In3GaAs3P (R3m) by PET-OMat-S (machine-learned potential) -> mean phonon thermal conductivity κph at a temperature of 300 K 11.85 W/(m·K), κ_lat ⊥ c at 300 K 12.33 W/(m·K), Tr(κL)/3 at 300 K with zero isotopic mass variance 11.88 W/(m·K)
CuBiS2 (Pnma) by PET-MAD-S 1.6 (machine-learned potential) -> mean phonon thermal conductivity κph at a temperature of 300 K 2.228 W/(m·K), Tr(κL)/3 at 300 K with zero isotopic mass variance 2.231 W/(m·K) [measured: thermal conductivity 0.5 W/(m K) (300 K)]
β-SrBr2 (Fm-3m) by r²SCAN -> mean phonon thermal conductivity κph at a temperature of 300 K 1.530 W/(m·K), Tr(κL)/3 at 300 K with zero isotopic mass variance 1.533 W/(m·K)
Al6As5Sb (P-4m2), at 1 GPa by PET-OMAD-S (machine-learned potential) -> mean phonon thermal conductivity κph at a temperature of 300 K 33.44 W/(m·K), κ_lat ⊥ c at 300 K 37.44 W/(m·K), c-axis component of the lattice thermal conductivity tensor at 300 K 25.43 W/(m·K), Tr(κL)/3 at 300 K with zero isotopic mass variance 33.66 W/(m·K)